Formula & Symmetry & Case & Functional & Remark & Result & experimental value \\
\hline
PtCo$_{3}$GeS$_{2}$ & R-3m & - & LDA (VWN) & - & net magnetic moment μ 0.27 μB per atom & - \\
spinel ZnGa2O4 & Fd-3m & - & PET-MAD-S 1.6 (machine-learned potential) & - & atomic volume 10.3 Å³/atom & - \\
GaAl$_{2}$N$_{2}$As & Imm2 & - & PBE & - & bulk modulus K 124 GPa & - \\
Ti2NbCo8Cu & Pmm2 & -1% biaxial strain in the (001) plane & PBEsol & - & electronic DOS in a window of about ±0.4 eV centered on the Fermi energy 1.327 states/eV per atom; E$_{strain}$ 2.802 meV per atom; mean in-plane stress (negative in compression) -3.854 GPa & - \\
CsTiOSe & Pmm2 & - & PW91+U & - & maximum local spin moment 0.846 μ_B & - \\
Nd$_{11}$Mn$_{4}$In$_{9}$ & Cmmm & - & PBE & - & lattice parameter along the a axis 14.97 Å; unit-cell parameter b 22.43 Å; lattice constant c 3.832 Å & - \\
Zn$_{6}$SSe$_{2}$Te$_{3}$ & P3m1 & - & PET-OMat-S (machine-learned potential) & - & atomic volume 26.0 Å³/atom & - \\
ordered Sn$_{0.375}$Si$_{0.625}$ & C2/c & ε_[100] = -1.2%, uniaxial & LDA & - & atomic volume 23.9 Å³/atom & - \\
Ga$_{3}$SbBi$_{2}$ & P3m1 & - & PBEsol & - & average nearest-neighbour interatomic distance 2.693 Å; lattice parameter along the a axis 4.422 Å; lattice constant c 10.84 Å; average nearest-neighbor distance at the 4-coordinate Ga site 2.709 Å & - \\
AuCuSn2 & P-3m1 & -1.5% uniaxial strain along [0001] & PET-OMAD-S (machine-learned potential) & - & E$_{strain}$ 1.447 meV per atom; σ$_{uniaxial}$ (tensile > 0) -1.581 GPa & - \\
ZrNb2CN2 & P-3m1 & - & MACE-MPA-0 (machine-learned potential) & - & atomic volume 11.6 Å³/atom & - \\
Cu$_{2}$Co$_{3}$Ni$_{3}$ & P4mm & - & EAM (force field) & - & bulk modulus K 168 GPa & - \\
CuPt-ordered In$_{0.5}$Ga$_{0.5}$Sb & - & ε_[0001] = -2.4%, uniaxial & PBE & - & mean strain normal to the load axis 0.572 % & - \\
NbFeSb & F-43m & - & PBEsol & without LO-TO splitting & ω$_{max}$(Γ) 271 cm⁻¹ & - \\
ordered In$_{0.5}$Al$_{0.5}$P$_{0.5}$As$_{0.5}$ & P3m1 & - & PBE & - & atomic volume 24.9 Å³/atom & - \\
ordered VS$_{1.5}$Se$_{0.5}$ & P-6m2 & - & PBE+D3(BJ) & - & volumetric mass density 4.474 g cm⁻³; average nearest-neighbour interatomic distance 2.361 Å; lattice parameter along the a axis 3.172 Å; lattice constant c 23.60 Å; average nearest-neighbor distance at the 6-coordinate V site 2.374 Å & - \\
CrNbN$_{2}$ & P4/mmm & ε_[001] = +1.6%, uniaxial & PW91 & - & electronic DOS in a window of about ±0.2 eV centered on the Fermi energy 0.456 states/eV per atom; average v$_{F}$ 5.930 10⁵ m/s; electron spin polarization in an energy window around E$_{F}$ 7.34 %; maximum local spin moment 2.729 μ_B & - \\
Au$_{3}$CdSn & P3m1 & sheared by +1.2% between the [11-20] and [0001] axes & PBEsol & doubtful & shortest center-to-vertex distance in the Sn coordination polyhedron 2.761 Å & - \\
SnSSe & C2/m & - & PBE+D3 & - & computed energy gap 0.89 eV & SnSSe (alloy, P-3m1): band gap 1.59 eV (nanostructure, diffuse reflectance) \\
WMoS4 & - & sheet, +3.2% uniaxial strain along a shortest lattice vector & r2SCAN+rVV10 & - & ionization potential (IP) 5.98 eV & - \\
BaPd$_{2}$Sb$_{2}$ & P4/mmm & - & CHGNet 0.3.0 (machine-learned potential) & - & minimum optical phonon frequency ω$_{min}$ at the Γ point (imaginary modes negative) 18.04 cm⁻¹ & - \\
InAgO & Pma2 & ε_[010] = +1.6%, uniaxial & rev-vdW-DF2 & - & maximum first-shell bond length around indium 2.171 Å; mean strain normal to the load axis -0.748 % & - \\
MgCdSn2O4 & Pm & at 12 GPa & LDA & - & computed minimum direct band gap 1.028 eV & - \\
Al$_{2}$AsBi & P3m1 & in the Al$_{2}$AsSb lattice & PBE & without LO-TO splitting & ω$_{max}$(Γ) 361 cm⁻¹ & - \\